LiAl3 [P63/mmc]
functional: r2SCAN
remark: doubtful
DOS near EF (about ±0.2 eV): 0.334 states/eV per atom

KBiO2 [R-3m]
functional: PBE
calculated band-gap energy: 0.9 eV

Ca2TiSnO6 [Pmm2]
functional: rigid-ion Morse (force field)
remark: doubtful; without LO-TO splitting
top zone-centre optical mode: 836 cm⁻¹

TaMoPt4Si6 [Pm], uniaxial strain ε = +1.6% along [001]
functional: MACE-MPA-0 (machine-learned potential)
volume: 15 Å3/atom

TlGaSe2 (thallium gallium diselenide) [I222], uniaxial strain ε = +1% along [010]
functional: PBE
directionally averaged hole effective mass (harmonic mean): 0.540 m0
energy relative to the unstrained structure: 0.205 meV/atom
uniaxial tensile stress (negative in compression): 0.267 GPa

SnSiO4 [Cmmm], +2% biaxial strain in the (001) plane, other dimensions held
functional: PBEsol
frequency of the lowest Γ-point optical mode (negative values denote imaginary frequencies): 155.0 cm⁻¹
average ε∞: 4.243
zero-frequency electronic refractive index (directional average): 2.060

δ-niobium mononitride, at 8 gigapascals
functional: rVV10
volume: 11 Å3/atom
measured: NbN (Fm-3m) at ambient pressure: volume 10.52 Å³/atom (diffraction)

BeZnSe2 [P3m1], +1.5% shear strain between [0001] and [11-20]
functional: PBE
frequency of the lowest Γ-point optical mode (negative values denote imaginary frequencies): 71.30 cm⁻¹
average ε∞: 6.489

BaCdN2C2S2Cl2 [Pm]
functional: SevenNet-l3i5 (machine-learned potential)
remark: without LO-TO splitting
top zone-centre optical mode: 2165 cm⁻¹

ZrO2 (zirconium dioxide) [Pbcn]
functional: LDA
calculated minimum direct band gap: 4.141 eV
measured: ZrO2 (monoclinic, P21/c): smallest direct gap 5.3 eV (electron energy loss spectroscopy)

TaTi3C4 [Pm-3m]
functional: PBE
frequency of the lowest Γ-point optical mode (negative values denote imaginary frequencies): 209.3 cm⁻¹

KCr7O12 [R-3]
functional: PBE+U
volume: 10 Å3/atom

GeMoTe3, freestanding sheet
functional: PBEsol
remark: doubtful
WF: 4.9 eV

W2Mo2S7Se, freestanding sheet, biaxial in-plane strain ε = +1%
functional: GFN1-xTB (tight binding)
conduction-band effective mass: 0.47 m0

fcc nickel
functional: PBEsol
compression modulus: 228 GPa
measured: bulk modulus 176 GPa (polycrystal, annealed, commercial purity)

NbMoS2Se2 [P3m1], -3.6% biaxial strain parallel to (0001), zero out-of-plane strain
functional: GFN1-xTB (tight binding)
DOS near EF (about ±0.2 eV): 0.720 states/eV per atom
energy relative to the unstrained structure: 22.84 meV/atom
average of the two in-plane principal stresses (tension taken as positive): -6.149 GPa

zeta-Ta4C3
functional: PBE+D3(BJ)
volume: 12 Å3/atom

HfZr3O8 [Pmm2], +2.4% biaxial strain parallel to (100), zero out-of-plane strain
functional: PBE
calculated band-gap energy: 4.1 eV

GaBP2 [P3m1], +1.6% biaxial strain in the (0001) plane, other dimensions held
functional: PBEsol
average distance from each atom to its closest neighbor: 2.091 Å
smallest first-neighbour distance of phosphorus: 1.982 Å
longest P bond length in the first coordination shell: 2.345 Å

Si8C7Ge [Pm], +0.5% biaxial strain in the (001) plane
functional: PBE
DOS near EF (about ±0.4 eV): 0.085 states/eV per atom
energy relative to the unstrained structure: 0.576 meV/atom
average of the two in-plane principal stresses (tension taken as positive): 2.156 GPa

NaPt3B [P6/mmm]
functional: SevenNet-0 (machine-learned potential)
volume: 15 Å3/atom
measured: volume 14.67 Å³/atom (diffraction)

bcc iron [Im-3m]
functional: r2SCAN
volume: 12 Å3/atom
measured: volume 11.76 Å³/atom (298 K, diffraction)

Cd2Mn3O5 [I4/mmm]
functional: MACE-MPA-0 (machine-learned potential)
frequency of the lowest Γ-point optical mode (negative values denote imaginary frequencies): 68.94 cm⁻¹

CdCu5O6 [P3m1]
functional: MACE-MPA-0 (machine-learned potential)
remark: without LO-TO splitting
top zone-centre optical mode: 488 cm⁻¹

NiCoS2 [P-3m1]
functional: MACE-MPA-0 (machine-learned potential)
modulus of rigidity (Hill average): 16.20 GPa
E_VRH: 46.42 GPa
elastic tensor component C11: 162.0 GPa
elastic tensor component C12: 95.35 GPa
elastic tensor component C13: 76.98 GPa
elastic tensor component C33: 214.0 GPa

zincblende SiGe [F-43m]
functional: PW91
calculated minimum direct band gap: 1.541 eV

wurtzite cadmium telluride [P63mc], at 1 gigapascals
functional: WC
remark: without LO-TO splitting
top zone-centre optical mode: 160 cm⁻¹
measured: CdTe (F-43m) at ambient pressure: highest zone-centre phonon 141 cm⁻¹ (Raman scattering)

W3MoSe5Te3 [P3m1], biaxial ε∥ = -1%, (0001) plane
functional: rev-vdW-DF2
volume: 22 Å3/atom

α-AuO2F6, at 8 gigapascals
functional: r2SCAN+D3(BJ)
volume: 11 Å3/atom
measured: AuO2F6 (P-1) at ambient pressure: volume 13.06 Å³/atom (diffraction)

Hg6PBi [P-6m2]
functional: PBE+D3(BJ)
crystal density: 12.56 g/cc
average distance from each atom to its closest neighbor: 3.065 Å
lattice parameter along the a axis: 6.193 Å
lattice constant c: 5.746 Å
average nearest-neighbor distance at the 6-coordinate Bi site: 3.097 Å

ZrSe2 (zirconium diselenide) [I41/amd]
functional: r2SCAN
relative energy E_rel (reference: P21/c structure): 37.55 meV/atom

Y2RhZn [P4/mmm], +3% biaxial strain in the (001) plane
functional: MACE-MPA-0 (machine-learned potential)
energy relative to the unstrained structure: 16.46 meV/atom
average of the two in-plane principal stresses (tension taken as positive): 4.031 GPa